Relaxed structures from a DFT study of Mo on C's site in Si2CN4 (Aea2)

They can include metastable forms and reference structures, such as a clean host or a free molecule. Learned potentials proposed many of the starting structures, and made any amorphous part.

A periodic cell (C11MoN48Si24, atomic moments summing to 1.5 μB), relaxed in r2SCAN with forces of up to 0.26 eV/Å left:
84
Lattice="10.9346 0 0 5.4673 -6.963 -7.2743 5.4673 6.963 -7.2743" pbc="T T T"
C 16.365 0.015 -14.329
Mo 10.459 -0.045 -13.182
C 19.357 0.077 -12.113
N 19.761 -1.12 -11.973
C 13.695 0.065 -11.866
N 13.535 1.261 -11.852
N 13.845 -1.132 -11.81
N 18.661 1.061 -11.833
Si 13.158 -4.155 -9.702
Si 7.673 -4.126 -9.699
Si 10.429 -2.865 -9.713
Si 15.872 -2.828 -9.69
Si 11.42 2.825 -9.733
Si 16.907 2.797 -9.707
Si 8.684 4.13 -9.719
Si 14.169 4.134 -9.684
C 10.926 -0.026 -9.562
N 10.997 1.18 -9.61
N 10.844 -1.229 -9.506
C 16.423 -0.024 -9.459
N 16.275 -1.218 -9.412
N 16.578 1.169 -9.438
N 8.908 -3.169 -8.952
N 12.929 3.153 -8.964
N 15.661 3.698 -8.952
N 10.202 3.777 -8.958
N 11.638 -3.817 -8.946
N 17.09 -3.799 -8.935
N 14.356 -3.178 -8.943
N 7.476 3.18 -8.948
Si 11.457 -4.153 -7.269
Si 8.774 -2.767 -7.284
Si 14.164 -2.814 -7.273
Si 7.678 2.83 -7.276
Si 13.072 2.786 -7.286
Si 15.852 4.007 -7.277
Si 10.372 4.165 -7.288
Si 6.005 -4.031 -7.232
N 8.417 -1.14 -7.062
C 13.519 -0.043 -7.062
C 8.311 0.057 -7.07
N 10.822 5.775 -7.051
N 10.973 -5.746 -6.998
N 13.608 -1.244 -7.019
N 13.402 1.154 -7.046
N 8.228 1.258 -7.021
N 5.395 5.581 -6.961
N 5.626 -5.579 -6.689
N 12.997 -3.868 -6.534
N 7.536 -3.676 -6.523
N 10.281 -3.126 -6.524
N 15.712 -3.003 -6.546
N 6.136 3.018 -6.535
N 11.573 3.179 -6.528
N 14.323 3.687 -6.526
N 8.845 3.874 -6.53
Si 13.075 -4.208 -4.853
Si 7.665 -4.079 -4.862
Si 14.253 4.115 -4.868
Si 4.877 -2.797 -4.844
Si 10.393 -2.771 -4.839
Si 6.044 2.743 -4.845
Si 11.458 2.863 -4.842
Si 8.721 4.2 -4.844
N 10.757 -1.146 -4.561
C 10.962 0.041 -4.578
C 5.458 -0.035 -4.509
N 5.836 1.107 -4.513
N 11.176 1.228 -4.533
N 5.081 -1.177 -4.43
N 11.587 -3.771 -4.1
N 6.142 -3.728 -4.12
N 3.397 -3.297 -4.102
N 8.868 -3.113 -4.098
N 7.524 3.21 -4.096
N 12.957 3.302 -4.086
N 4.791 3.662 -4.095
N 10.231 3.81 -4.098
N 2.824 -1.2 -2.251
C 2.718 0.002 -2.278
N 2.627 1.207 -2.274
C 8.221 -0.013 -2.165
N 8.098 1.186 -2.195
N 8.343 -1.211 -2.07

A periodic cell (C11MoN48Si24, atomic moments summing to 1.5 μB), relaxed in r2SCAN with forces of up to 0.38 eV/Å left:
84
Lattice="10.9346 0 0 5.4673 -6.963 -7.2743 5.4673 6.963 -7.2743" pbc="T T T"
C 16.354 0.038 -14.296
N 19.561 -1.039 -12.531
C 19.176 0.061 -12.106
N 13.787 -1.167 -11.829
C 13.678 0.036 -11.833
N 13.583 1.242 -11.761
N 18.872 1.175 -11.798
Si 13.132 -4.245 -9.683
Si 7.701 -4.072 -9.722
Si 15.85 -2.856 -9.682
Si 10.431 -2.785 -9.703
Si 16.979 2.735 -9.733
Si 11.448 2.874 -9.705
Si 8.707 4.186 -9.689
N 16.814 1.067 -9.581
Si 14.241 4.18 -9.634
N 10.738 -1.142 -9.457
C 16.446 -0.074 -9.492
C 10.924 0.051 -9.47
N 16.096 -1.219 -9.356
N 11.095 1.243 -9.43
N 17.126 -3.755 -8.956
N 12.945 3.264 -8.952
N 15.685 3.517 -8.964
N 11.634 -3.762 -8.937
N 14.371 -3.309 -8.927
N 8.923 -3.152 -8.938
N 7.518 3.183 -8.942
N 10.229 3.838 -8.944
Si 5.982 -4.118 -7.273
Si 11.451 -4.115 -7.261
Si 8.72 -2.826 -7.259
Si 14.199 -2.846 -7.28
Si 7.738 2.757 -7.277
Si 13.106 2.786 -7.308
Si 15.955 3.86 -7.308
Si 10.382 4.181 -7.263
N 13.353 1.127 -7.159
Mo 15.326 6.784 -7.151
N 5.364 -5.684 -7.073
N 13.675 -1.258 -7.069
C 13.531 -0.062 -7.136
C 8.31 -0.018 -7.073
N 8.354 1.187 -7.126
N 5.576 5.457 -7.115
N 11.034 -5.729 -6.995
N 8.28 -1.22 -6.969
N 10.744 5.805 -6.976
N 13.002 -3.852 -6.524
N 7.521 -3.822 -6.505
N 10.251 -3.123 -6.502
N 15.735 -3.064 -6.526
N 6.191 2.871 -6.51
N 11.629 3.232 -6.526
N 14.419 3.589 -6.535
N 8.868 3.815 -6.509
Si 14.272 4.181 -4.942
Si 7.68 -4.111 -4.811
Si 13.111 -4.106 -4.84
Si 4.925 -2.78 -4.842
Si 10.393 -2.732 -4.826
Si 6.014 2.762 -4.804
Si 11.496 2.911 -4.846
Si 8.706 4.168 -4.83
N 10.783 -1.105 -4.574
C 11.02 0.079 -4.586
N 5.272 -1.174 -4.476
N 11.279 1.258 -4.545
C 5.419 0.02 -4.444
N 5.544 1.214 -4.333
N 6.137 -3.766 -4.111
N 11.607 -3.741 -4.105
N 3.412 -3.182 -4.092
N 8.862 -3.051 -4.075
N 7.529 3.148 -4.079
N 12.983 3.419 -4.092
N 4.818 3.846 -4.124
N 10.236 3.811 -4.096
C 2.731 0.049 -2.283
N 2.635 1.25 -2.35
N 2.837 -1.151 -2.192
N 7.909 1.041 -2.247
N 8.75 -1.183 -1.684
C 8.479 0.071 -1.702

A periodic cell (C11MoN48Si24, charge -3, atomic moments summing to 0.8 μB), relaxed in r2SCAN with forces of up to 0.21 eV/Å left:
84
Lattice="10.9346 0 0 5.4673 -6.963 -7.2743 5.4673 6.963 -7.2743" pbc="T T T"
C 16.357 0.006 -14.415
Mo 10.526 -0.039 -12.701
C 19.498 0.118 -12.104
N 19.525 -1.201 -11.942
N 13.968 -1.052 -11.86
C 13.772 0.141 -11.878
N 18.539 0.967 -11.835
N 13.636 1.34 -11.841
C 10.905 -0.045 -10.41
Si 10.423 -2.754 -9.793
N 11.097 1.121 -9.802
Si 11.429 2.713 -9.789
Si 7.667 -4.162 -9.678
Si 13.139 -4.079 -9.704
Si 15.9 -2.822 -9.651
N 10.816 -1.166 -9.709
Si 16.878 2.825 -9.677
Si 8.703 4.054 -9.726
Si 14.181 4.177 -9.651
N 16.349 -1.206 -9.383
C 16.396 0.002 -9.431
N 16.421 1.209 -9.387
N 11.629 -3.747 -8.96
N 8.909 -3.191 -8.963
N 12.943 3.166 -8.971
N 10.209 3.702 -8.962
N 17.073 -3.854 -8.888
N 14.358 -3.132 -8.936
N 7.474 3.14 -8.937
N 15.7 3.825 -8.901
Si 11.464 -4.141 -7.302
Si 8.787 -2.783 -7.307
Si 7.678 2.802 -7.263
Si 13.069 2.787 -7.299
Si 10.372 4.135 -7.312
Si 14.151 -2.819 -7.25
Si 15.879 4.09 -7.17
N 10.97 -5.755 -7.128
Si 5.975 -4.123 -7.15
C 13.457 -0.059 -7.053
C 8.384 0.052 -7.076
N 10.788 5.767 -7.133
N 13.564 -1.258 -6.988
N 8.462 -1.147 -7.038
N 13.331 1.136 -7.039
N 8.318 1.254 -7.032
N 15.708 -2.978 -6.55
N 5.459 5.532 -6.567
N 12.989 -3.887 -6.529
N 7.543 -3.664 -6.531
N 10.278 -3.162 -6.511
N 6.129 2.919 -6.548
N 11.573 3.194 -6.514
N 14.317 3.648 -6.53
N 8.845 3.869 -6.526
N 5.594 -5.548 -6.378
Si 7.676 -4.013 -4.858
Si 14.211 4.133 -4.868
Si 13.082 -4.343 -4.838
Si 4.862 -2.782 -4.844
Si 10.428 -2.789 -4.833
Si 6.035 2.726 -4.844
Si 11.439 2.867 -4.83
Si 8.728 4.253 -4.846
N 10.858 -1.161 -4.618
C 10.938 0.041 -4.62
N 11.015 1.244 -4.561
N 4.925 -1.108 -4.498
C 5.463 -0.027 -4.519
N 6.003 1.054 -4.481
N 11.602 -3.775 -4.074
N 6.202 -3.555 -4.105
N 3.4 -3.338 -4.11
N 8.9 -3.059 -4.077
N 12.942 3.194 -4.074
N 7.512 3.283 -4.101
N 4.725 3.523 -4.108
N 10.23 3.836 -4.072
N 2.852 -1.257 -2.241
C 2.713 -0.057 -2.241
C 8.207 0.049 -2.173
N 2.585 1.147 -2.207
N 8.101 1.252 -2.205
N 8.307 -1.153 -2.099

A periodic cell (C23MoN96Si48, charge +2), relaxed in r2SCAN with forces of up to 0.14 eV/Å left:
168
Lattice="0 -13.9259 0 0 0 -14.5487 10.9346 -6.963 -7.2743" pbc="T T T"
N 10.248 -17.166 -21.081
N 8.841 -7.922 -19.818
Si 8.844 -9.753 -19.486
Si 7.618 -17.966 -19.375
Si 10.417 -16.787 -19.411
C 8.355 -6.835 -19.38
N 10.802 -15.165 -19.199
N 7.941 -5.767 -19.088
C 10.933 -13.982 -19.048
N 8.889 -17.092 -18.651
N 7.522 -10.449 -18.664
N 10.304 -10.134 -18.687
Si 8.725 -16.648 -16.981
Si 7.703 -10.973 -17.006
Si 4.899 -9.759 -16.958
Si 10.446 -9.731 -16.996
Si 5.994 -4.101 -16.959
C 8.231 -13.808 -16.865
N 8.104 -12.609 -16.908
N 10.784 -8.087 -16.868
N 8.364 -15.007 -16.792
N 5.698 -5.755 -16.76
C 10.923 -20.822 -16.745
N 5.162 -8.109 -16.664
C 5.425 -6.931 -16.732
N 7.507 -17.617 -16.232
N 10.24 -17.005 -16.238
N 6.186 -10.673 -16.241
N 3.403 -10.242 -16.229
N 8.927 -10.045 -16.229
N 4.758 -3.17 -16.213
Si 7.684 -17.982 -14.557
Si 10.402 -16.651 -14.558
Si 0.46 -11.252 -14.569
Si 6.042 -11.105 -14.574
Si 2.297 -4.37 -14.555
Si 4.902 -16.736 -14.539
Si 3.2 -9.966 -14.547
Si 8.757 -9.688 -14.545
N 5.794 -12.764 -14.374
N 0.211 -1.569 -14.423
N 10.794 -15.038 -14.282
C 5.481 -13.93 -14.337
N 8.389 -8.063 -14.293
C 2.754 -7.173 -14.314
C 8.239 -6.867 -14.322
N 2.804 -5.965 -14.349
N 8.097 -5.671 -14.293
N 5.175 -15.095 -14.246
N 2.705 -8.376 -14.219
N 6.159 -17.669 -13.813
N 8.881 -16.989 -13.805
N 2.002 -11.021 -13.815
N 7.532 -10.66 -13.801
N 4.744 -10.243 -13.82
N 10.266 -10.047 -13.783
N 0.741 -4.177 -13.765
N 3.411 -3.293 -13.797
Si 4.901 -9.793 -12.169
Si 5.998 -4.134 -12.152
Si 8.736 -16.658 -12.124
Si 2.181 -11.222 -12.097
Si 7.696 -11.013 -12.122
Si 10.452 -9.724 -12.104
Si 3.251 -2.892 -12.133
N 5.225 -8.142 -11.975
C 5.45 -6.957 -11.957
Si 0.571 -4.286 -12.042
N 2.807 -15.208 -11.908
C 8.265 -13.825 -11.852
N 5.686 -5.774 -11.876
N 8.398 -15.026 -11.81
C 2.68 -14.014 -11.839
N 8.145 -12.621 -11.826
N 10.902 -8.138 -11.752
N 2.536 -12.822 -11.703
N 0.121 -5.834 -11.559
N 7.507 -17.652 -11.395
N 10.238 -17.093 -11.38
N 0.664 -10.807 -11.371
N 6.165 -10.689 -11.393
N 3.398 -10.193 -11.408
N 4.778 -3.186 -11.385
N 8.895 -9.981 -11.344
N 2.081 -3.88 -11.345
Si 7.62 -18.041 -9.746
Si 10.412 -16.86 -9.693
Si 4.936 -16.697 -9.725
Si 0.506 -11.064 -9.671
Si 5.997 -11.05 -9.727
Si 3.246 -9.761 -9.743
Si 8.839 -9.808 -9.648
N 2.889 -8.123 -9.552
N 7.918 -5.866 -9.626
Si 2.234 -4.139 -9.649
N 5.335 -15.07 -9.502
C 5.525 -13.879 -9.495
N 5.731 -12.691 -9.431
C 2.748 -6.932 -9.443
C 8.354 -6.936 -9.374
N 10.767 -15.267 -9.284
N 0.102 -12.668 -9.315
N 2.616 -5.742 -9.276
N 2.031 -10.695 -8.959
N 7.499 -10.606 -8.953
N 10.284 -10.424 -8.964
N 4.763 -10.112 -8.975
N 8.875 -8.03 -8.974
N 3.437 -3.115 -8.952
N 6.148 -17.685 -8.949
N 8.898 -17.256 -8.937
N 0.707 -3.722 -8.945
Si 8.74 -16.784 -7.286
Si 7.64 -11.127 -7.313
Si 2.197 -11.043 -7.285
Si 10.534 -10.194 -7.299
Si 4.926 -9.742 -7.301
Si 0.534 -4.071 -7.267
Si 5.966 -4.094 -7.263
Si 3.268 -2.737 -7.282
N 10.568 -19.804 -7.147
N 8.37 -15.147 -7.094
C 8.187 -13.956 -7.14
N 8.008 -12.761 -7.145
N 5.357 -8.12 -7.056
Mo 9.817 -7.444 -7.129
C 5.457 -6.918 -7.056
N 2.884 -15.048 -7.018
C 2.733 -13.853 -7.042
N 2.584 -12.658 -7.003
C -0.001 -6.878 -7.03
N 0.138 -5.683 -6.989
N 5.605 -5.722 -6.997
N 8.958 -10.235 -6.581
N 7.508 -17.726 -6.514
N 0.678 -10.677 -6.547
N 6.166 -10.695 -6.54
N 3.423 -10.08 -6.534
N 2.061 -3.72 -6.542
N 4.785 -3.09 -6.516
Si 0.52 -11.075 -4.888
Si 3.244 -9.749 -4.851
Si 2.235 -4.121 -4.886
Si 4.908 -16.638 -4.832
Si 6.025 -10.998 -4.849
N 0.132 -12.704 -4.653
N 5.251 -14.997 -4.575
C 0.052 -13.902 -4.605
C 5.535 -13.823 -4.588
N 2.83 -8.138 -4.568
C 2.746 -6.936 -4.637
N 2.667 -5.733 -4.646
N 5.837 -12.653 -4.548
N 6.131 -17.62 -4.085
N 2.035 -10.75 -4.123
N 4.766 -10.095 -4.102
N 0.7 -3.823 -4.133
N 3.409 -3.133 -4.092
Si 2.206 -11.198 -2.471
Si 0.609 -4.329 -2.502
Si 3.227 -2.867 -2.399
N 2.606 -12.82 -2.279
N 0.307 -5.969 -2.34
C 2.682 -14.019 -2.197
C 0.069 -7.138 -2.206
N 2.746 -15.215 -2.06
N 0.672 -10.919 -1.695
N 2.077 -3.949 -1.674

A periodic cell (C23MoN96Si48, atomic moments summing to 1.5 μB), relaxed in r2SCAN with forces of up to 0.32 eV/Å left:
168
Lattice="0 -13.9259 0 0 0 -14.5487 10.9346 -6.963 -7.2743" pbc="T T T"
N 10.858 -8.344 -21.46
N 10.898 -19.412 -21.428
N 10.238 -16.831 -21.075
Mo 10.134 -6.905 -20.751
Si 7.655 -18.086 -19.383
Si 10.365 -16.665 -19.372
Si 8.753 -9.899 -19.428
N 8.467 -8.192 -19.302
C 8.168 -7.021 -19.163
N 8.067 -5.818 -19.099
N 10.636 -15.073 -18.898
N 10.252 -10.202 -18.651
N 8.869 -17.14 -18.637
N 7.495 -10.751 -18.639
Si 8.708 -16.767 -16.96
Si 7.671 -11.129 -16.965
Si 4.95 -9.802 -16.988
Si 10.405 -9.794 -16.983
Si 5.98 -4.164 -16.949
C 10.925 -20.881 -16.799
N 5.388 -8.184 -16.766
N 10.724 -8.145 -16.779
N 8.286 -15.153 -16.694
C 8.176 -13.954 -16.736
N 8.063 -12.753 -16.722
C 5.481 -6.983 -16.743
N 5.595 -5.784 -16.671
N 7.506 -17.755 -16.215
N 10.229 -17.113 -16.221
N 6.157 -10.772 -16.221
N 8.893 -10.158 -16.225
N 3.438 -10.121 -16.231
N 4.785 -3.166 -16.215
Si 3.292 -9.73 -14.562
Si 2.251 -4.114 -14.55
Si 7.66 -18.088 -14.534
Si 4.947 -16.725 -14.54
Si 10.389 -16.742 -14.548
Si 6.001 -11.104 -14.539
Si 0.5 -10.915 -14.528
Si 8.742 -9.797 -14.547
C 2.88 -6.894 -14.371
N 2.817 -5.691 -14.351
N 5.377 -15.114 -14.294
N 10.751 -15.112 -14.292
C 5.493 -13.916 -14.301
N 8.366 -8.171 -14.295
N 2.972 -8.093 -14.337
C 8.196 -6.978 -14.301
N 5.618 -12.718 -14.247
N 8.028 -5.786 -14.25
N 6.147 -17.716 -13.792
N 8.877 -17.111 -13.801
N 7.523 -10.76 -13.8
N 2.038 -10.62 -13.799
N 4.792 -10.12 -13.802
N 10.257 -10.145 -13.797
N 0.706 -3.949 -13.803
N 3.42 -3.091 -13.788
Si 8.715 -16.752 -12.126
Si 7.665 -11.116 -12.122
Si 2.183 -11.042 -12.145
Si 4.936 -9.765 -12.124
Si 10.405 -9.786 -12.118
Si 0.588 -4.171 -12.108
Si 5.99 -4.139 -12.114
Si 3.289 -2.744 -12.109
N 8.312 -15.134 -11.876
C 2.757 -13.858 -11.894
C 8.169 -13.938 -11.887
N 2.547 -12.673 -11.922
N 10.757 -8.155 -11.853
C 10.923 -6.961 -11.879
C 5.459 -6.95 -11.872
N 2.976 -15.041 -11.8
N 8.023 -12.741 -11.839
N 5.326 -8.147 -11.849
N 5.592 -5.753 -11.834
C 0.005 -6.945 -11.713
N 0.313 -5.782 -11.713
N 7.515 -17.735 -11.371
N 10.233 -17.094 -11.381
N 0.67 -10.683 -11.387
N 6.147 -10.744 -11.383
N 8.89 -10.159 -11.375
N 3.417 -10.107 -11.373
N 2.07 -3.708 -11.361
N 4.798 -3.147 -11.364
Si 7.669 -18.111 -9.697
Si 4.961 -16.739 -9.683
Si 10.362 -16.713 -9.708
Si 0.525 -11.084 -9.719
Si 5.974 -11.109 -9.713
Si 3.258 -9.754 -9.698
Si 8.736 -9.827 -9.692
Si 2.227 -4.107 -9.694
N 10.578 -15.062 -9.459
C 5.468 -13.928 -9.46
C 10.93 -13.908 -9.474
N 0.178 -12.727 -9.499
N 5.567 -12.726 -9.459
C 8.2 -7.009 -9.463
C 2.757 -6.929 -9.461
N 5.367 -15.127 -9.396
N 8.375 -8.2 -9.413
N 2.901 -8.127 -9.416
N 8.014 -5.818 -9.448
N 2.619 -5.732 -9.447
N 7.491 -10.777 -8.962
N 2.031 -10.72 -8.955
N 4.77 -10.132 -8.951
N 6.157 -17.743 -8.941
N 8.881 -17.153 -8.939
N 10.232 -10.238 -8.95
N 0.708 -3.755 -8.945
N 3.44 -3.146 -8.937
Si 8.69 -16.737 -7.279
Si 7.634 -11.166 -7.296
Si 2.183 -11.099 -7.282
Si 10.425 -9.912 -7.265
Si 4.923 -9.796 -7.273
Si 6.008 -4.175 -7.267
Si 0.552 -4.136 -7.274
Si 3.292 -2.806 -7.259
N 8.044 -15.195 -7.084
C 8.015 -13.992 -7.09
C 0.002 -6.958 -7.051
N 2.955 -15.104 -6.956
C 2.749 -13.917 -7.029
N 7.957 -12.793 -7.033
N 2.546 -12.73 -7.043
N 5.311 -8.18 -6.979
C 5.463 -6.986 -7.019
N 0.189 -5.767 -7.029
N 5.622 -5.792 -6.984
N 7.542 -17.795 -6.514
N 6.135 -10.774 -6.53
N 0.673 -10.743 -6.522
N 8.891 -10.285 -6.531
N 3.406 -10.144 -6.525
N 2.062 -3.768 -6.522
N 4.804 -3.194 -6.514
Si 5.985 -11.134 -4.856
Si 4.951 -16.764 -4.839
Si 0.521 -11.103 -4.844
Si 3.257 -9.784 -4.848
Si 2.217 -4.136 -4.848
N 5.376 -15.156 -4.555
C 5.504 -13.959 -4.599
N 5.638 -12.761 -4.581
N 0.154 -12.73 -4.578
N 2.92 -8.152 -4.572
C 2.758 -6.957 -4.616
N 2.604 -5.762 -4.602
N 6.143 -17.77 -4.088
N 2.034 -10.736 -4.094
N 4.774 -10.167 -4.109
N 0.7 -3.783 -4.104
N 3.43 -3.164 -4.097
Si 2.18 -11.062 -2.406
Si 0.573 -4.146 -2.427
Si 3.282 -2.765 -2.425
N 2.99 -15.05 -2.193
C 2.728 -13.873 -2.173
N 0.35 -5.793 -2.155
N 2.486 -12.693 -2.108
N 0.695 -10.613 -1.665
N 2.056 -3.704 -1.665

A periodic cell (C23MoN96Si48, charge -2), relaxed in r2SCAN:
168
Lattice="0 -13.9259 0 0 0 -14.5487 10.9346 -6.963 -7.2743" pbc="T T T"
N 10.695 -19.52 -21.552
N 10.838 -8.335 -21.39
N 10.262 -16.925 -21.092
C 8.532 -7.001 -19.707
Si 7.726 -18.223 -19.424
Si 10.375 -16.721 -19.396
Si 8.75 -9.758 -19.419
N 8.317 -8.177 -19.17
N 8.103 -5.875 -19.199
N 10.732 -15.121 -18.985
N 8.873 -17.13 -18.664
N 7.538 -10.776 -18.64
N 10.268 -10.176 -18.64
Si 8.72 -16.754 -17.003
Si 7.695 -11.102 -16.969
Si 4.955 -9.796 -16.962
Si 10.411 -9.768 -16.988
Si 6.022 -4.176 -16.991
C 10.928 -20.872 -16.748
N 8.337 -15.127 -16.724
C 8.197 -13.929 -16.731
N 8.054 -12.733 -16.67
N 5.283 -8.168 -16.678
N 10.774 -8.14 -16.711
C 5.47 -6.977 -16.712
N 5.623 -5.783 -16.659
N 7.52 -17.712 -16.225
N 10.239 -17.085 -16.233
N 6.181 -10.75 -16.201
N 3.44 -10.181 -16.223
N 8.916 -10.149 -16.197
N 4.811 -3.178 -16.239
Si 4.944 -16.734 -14.565
Si 10.398 -16.705 -14.564
Si 0.467 -11.062 -14.553
Si 3.253 -9.82 -14.551
Si 7.68 -18.038 -14.549
Si 6.033 -11.089 -14.52
Si 8.757 -9.749 -14.533
Si 2.251 -4.189 -14.547
N 5.299 -15.099 -14.315
N 10.785 -15.077 -14.32
C 5.499 -13.911 -14.306
N 2.853 -8.199 -14.285
N 8.396 -8.117 -14.29
C 2.808 -6.994 -14.343
C 8.232 -6.923 -14.308
N 2.773 -5.789 -14.345
N 8.075 -5.729 -14.262
N 5.704 -12.723 -14.237
N 6.169 -17.673 -13.807
N 8.884 -17.044 -13.807
N 2.027 -10.786 -13.815
N 7.535 -10.692 -13.757
N 4.776 -10.152 -13.793
N 10.264 -10.102 -13.76
N 0.726 -3.982 -13.788
N 3.437 -3.173 -13.801
Si 8.712 -16.697 -12.123
Si 2.181 -11.109 -12.134
Si 7.71 -11.012 -12.065
Si 4.926 -9.762 -12.123
Si 10.427 -9.73 -12.077
Si 0.561 -4.179 -12.093
Si 6.006 -4.12 -12.135
Si 3.279 -2.804 -12.126
N 2.923 -15.105 -11.85
N 8.347 -15.048 -11.889
C 2.734 -13.916 -11.882
C 8.244 -13.844 -11.867
N 5.3 -8.135 -11.87
C 5.444 -6.936 -11.925
N 5.558 -5.739 -11.947
N 2.573 -12.722 -11.834
N 8.149 -12.638 -11.793
N 10.894 -8.126 -11.829
C 0.016 -6.974 -11.747
N 0.24 -5.792 -11.694
N 7.515 -17.691 -11.387
N 10.24 -17.052 -11.392
N 0.676 -10.73 -11.385
N 6.16 -10.709 -11.371
N 3.409 -10.134 -11.381
N 2.077 -3.773 -11.357
N 4.799 -3.143 -11.379
N 8.89 -9.979 -11.314
Si 7.681 -18.217 -9.726
Si 10.369 -16.762 -9.699
Si 4.979 -16.727 -9.702
Si 0.52 -11.093 -9.711
Si 6.018 -11.057 -9.695
Si 3.259 -9.761 -9.706
N 7.9 -5.961 -9.708
Si 2.229 -4.108 -9.679
Si 8.788 -9.636 -9.583
C 5.51 -13.896 -9.476
N 5.676 -12.701 -9.46
N 2.896 -8.129 -9.451
C 2.75 -6.931 -9.451
N 5.344 -15.091 -9.439
N 10.628 -15.118 -9.414
N 0.172 -12.717 -9.428
N 2.603 -5.735 -9.389
N 6.168 -17.726 -8.97
N 8.889 -17.208 -8.958
N 2.036 -10.719 -8.955
N 7.505 -10.642 -8.94
N 10.264 -10.268 -8.929
N 4.764 -10.135 -8.946
N 8.728 -8.065 -8.867
C 8.499 -6.74 -8.865
N 0.712 -3.74 -8.932
N 3.452 -3.135 -8.947
Si 8.712 -16.769 -7.302
Si 2.196 -11.077 -7.278
Si 7.663 -11.12 -7.288
Si 4.942 -9.776 -7.267
Si 0.547 -4.094 -7.259
Si 6.019 -4.147 -7.294
Si 3.303 -2.792 -7.268
C 8.063 -13.975 -7.165
N 7.889 -12.786 -7.164
Si 10.454 -9.908 -7.242
N 8.202 -15.17 -7.128
Mo 9.627 -6.994 -7.101
C 0.006 -6.918 -7.054
N 2.932 -15.089 -6.996
C 2.744 -13.899 -7.039
N 2.556 -12.708 -7.021
N 5.288 -8.149 -7.012
C 5.448 -6.955 -7.047
N 5.584 -5.76 -7.026
N 0.166 -5.724 -7.005
N 7.527 -17.751 -6.544
N 0.683 -10.707 -6.533
N 6.156 -10.741 -6.516
N 8.936 -10.332 -6.496
N 3.423 -10.129 -6.518
N 2.069 -3.746 -6.522
N 4.813 -3.163 -6.53
Si 0.522 -11.062 -4.856
Si 2.224 -4.129 -4.853
Si 4.99 -16.775 -4.846
Si 6.028 -11.113 -4.84
Si 3.279 -9.781 -4.838
N 5.359 -15.144 -4.562
C 0.038 -13.887 -4.603
C 5.497 -13.946 -4.61
N 0.143 -12.687 -4.607
N 5.63 -12.747 -4.598
N 2.911 -8.153 -4.56
C 2.755 -6.958 -4.624
N 2.595 -5.764 -4.635
N 6.186 -17.776 -4.119
N 2.045 -10.737 -4.104
N 4.789 -10.163 -4.089
N 0.703 -3.788 -4.097
N 3.454 -3.181 -4.106
Si 2.193 -11.109 -2.425
Si 0.571 -4.179 -2.421
Si 3.291 -2.826 -2.428
N 2.928 -15.122 -2.183
C 2.72 -13.936 -2.202
N 2.525 -12.746 -2.178
C 0.014 -6.996 -2.196
N 0.343 -5.838 -2.2
N 0.702 -10.696 -1.685
N 2.083 -3.792 -1.67
